{"formula": "SrCd2As2", "sg": "P-3m1, #164", "xc": "HSE06", "theoretical E_g^dir [eV]": 0.93}
{"formula": "YSb3Te6", "sg": "P2_1/m, #11", "case": "(10-1) surface", "xc": "r2SCAN", "VBM depth below vacuum [eV]": 4.47}
{"formula": "Co2ZnSi", "sg": "Fm-3m, #225", "xc": "r2SCAN", "maximum local moment m_max [μB]": 0.63, "magnetisation μ_0M [T]": 0.00, "unsigned degree of spin polarisation at E_F [%]": 0.00, "magnetic energy difference ΔE = E_other − E_FM (lowest-energy other order) [meV per magnetic atom]": -30}
{"formula": "CrOF", "sg": "Pmn21", "xc": "HSE06+D3", "theoretical band gap [eV]": 3.92}
{"formula": "Ca8Bi4H2O", "sg": "I4/mmm, #139", "xc": "r2SCAN+rVV10", "D_calc [g/cc]": 5.26, "ΔE vs. competing phases [meV/atom]": 3, "E_coh [eV atom⁻¹]": 3.69}
{"formula": "MgV2O4", "sg": "I4_1/a, #88", "xc": "r2SCAN+U", "magnetic moment per atom [Bohr magnetons per atom]": 0.00}
{"formula": "Zr3Cu3C", "sg": "Fd-3m", "case": "(110) surface", "xc": "r2SCAN", "specific surface energy [J m-2]": 2.04}
{"formula": "Ga4GeSb2Se", "sg": "I-42m, #121", "xc": "r2SCAN+rVV10", "theoretical E_g^dir [eV]": 0.37}
{"formula": "ZnInAsS", "sg": "R3m", "xc": "r2SCAN+rVV10", "cell volume per atom [Å^3/atom]": 24.0}
{"formula": "CdF2", "sg": "P4_2/mnm, #136", "xc": "r2SCAN", "formation energy from the elements [eV atom⁻¹]": -2.45, "lab value": "CdF2 (C1 (fluorite), Fm-3m): formation enthalpy = -700.4 kJ/mol (298.15 K)"}
{"formula": "Co6Al5Si", "sg": "Cmmm, #65", "xc": "r2SCAN+DMFT at 600 K with a fixed double counting, paramagnetic", "paramagnetic DMFT band gap [eV]": 0.0, "DFT+DMFT mass enhancement factor": 1.47, "Sommerfeld coefficient γ per formula unit from DMFT [mJ/(mol K²)]": 32.1, "highest DMFT-calculated instantaneous local moment along the quantization axis [μB]": 1.29, "maximum single-axis long-lived local moment of the paramagnetic phase from DMFT [μB]": 0.20}
{"formula": "CaY2BeO5", "sg": "Pna2_1, #33", "xc": "r2SCAN", "D_calc [g/cc]": 5.08, "ΔE vs. competing phases [meV/atom]": 27, "E_coh [eV atom⁻¹]": 6.65}
{"formula": "Ruddlesden-Popper SrLa2Al2O7", "sg": "I4/mmm", "xc": "HSE06", "formation energy from the elements [eV atom⁻¹]": -3.33}
{"formula": "Y3Cu2Ga", "sg": "P-3m1, #164", "case": "(0001) surface", "xc": "r2SCAN", "work function Φ [eV]": 2.95}
{"formula": "MnV2O5", "sg": "Cmcm, #63", "xc": "r2SCAN+U", "maximum local moment m_max [μB]": 4.10, "magnetisation μ_0M [T]": 0.00, "magnetic energy difference ΔE = E_other − E_FM (lowest-energy other order) [meV per magnetic atom]": -7.4}
{"formula": "Ag2CdSiTe4", "sg": "I-42m, #121", "xc": "r2SCAN+rVV10", "G [GPa]": 14, "E-modulus [GPa]": 38}
{"formula": "K2B4O7", "sg": "P-1, #2", "xc": "r2SCAN", "cell volume per atom [Å^3/atom]": 11.9, "lab value": "volume = 11.92 Å³/atom (diffraction)"}
{"formula": "AgZnGaTe3", "sg": "Cm, #8", "xc": "r2SCAN", "G [GPa]": 20, "E-modulus [GPa]": 52}
{"formula": "CaCoN", "sg": "P4_2/mmc, #131", "xc": "r2SCAN", "cell volume per atom [Å^3/atom]": 14.9}
{"formula": "pyroxmangite (MnSiO3)", "sg": "P-1", "xc": "r2SCAN+U", "theoretical E_g^dir [eV]": 3.35}
{"formula": "BI3", "sg": "P6_3/m, #176", "case": "(20-21) surface", "xc": "r2SCAN+rVV10", "specific surface energy [J m-2]": 0.13}
{"formula": "A15 V3Sb", "xc": "r2SCAN", "bulk modulus K [GPa]": 188}
{"formula": "VOF2", "sg": "I4cm, #108", "xc": "HSE06", "maximum local moment m_max [μB]": 0.72, "magnetisation μ_0M [T]": 0.00, "magnetic energy difference ΔE = E_other − E_FM (lowest-energy other order) [meV per magnetic atom]": -11}
{"formula": "CaTb3Mn4O12", "sg": "Pm", "case": "j: 1.0, double counting: fixed, bands: r2scan, kelvin: 600", "xc": "r2SCAN+DMFT at 600 K with J = 1 eV and a fixed double counting, paramagnetic", "remark": "4f levels left out; 4f moments left out", "paramagnetic DMFT band gap [eV]": 0.0, "maximum single-axis long-lived local moment of the paramagnetic phase from DMFT [μB]": 3.70, "highest DMFT-calculated instantaneous local moment along the quantization axis [μB]": 3.86}
{"formula": "Na3V3O8", "sg": "P-3m1, #164", "xc": "r2SCAN", "D_calc [g/cc]": 3.32, "E_coh [eV atom⁻¹]": 5.33}
{"formula": "Fe9Ge", "sg": "C2/m, #12", "xc": "r2SCAN", "bulk modulus K [GPa]": 174}
{"formula": "LiLa2MoO6", "sg": "P21/c", "xc": "r2SCAN+U", "bulk modulus K [GPa]": 102}
{"formula": "AlPO4", "sg": "P2_1, #4", "xc": "r2SCAN", "magnetic moment per atom [Bohr magnetons per atom]": 0.00}
{"formula": "YCo2Si2", "sg": "I4/mmm, #139", "xc": "the RPA on the bulk modulus (on r2SCAN's orbitals)", "RPA bulk modulus [GPa]": 153.7}
{"formula": "Ca3MgO4", "sg": "Cmmm, #65", "xc": "r2SCAN", "G [GPa]": 84, "E-modulus [GPa]": 205}
{"formula": "ZnBeTe2", "sg": "P-4m2", "xc": "r2SCAN+rVV10", "cell volume per atom [Å^3/atom]": 25.3}
{"formula": "KScTe2", "sg": "R-3m, #166", "xc": "r2SCAN", "formation energy from the elements [eV atom⁻¹]": -1.49}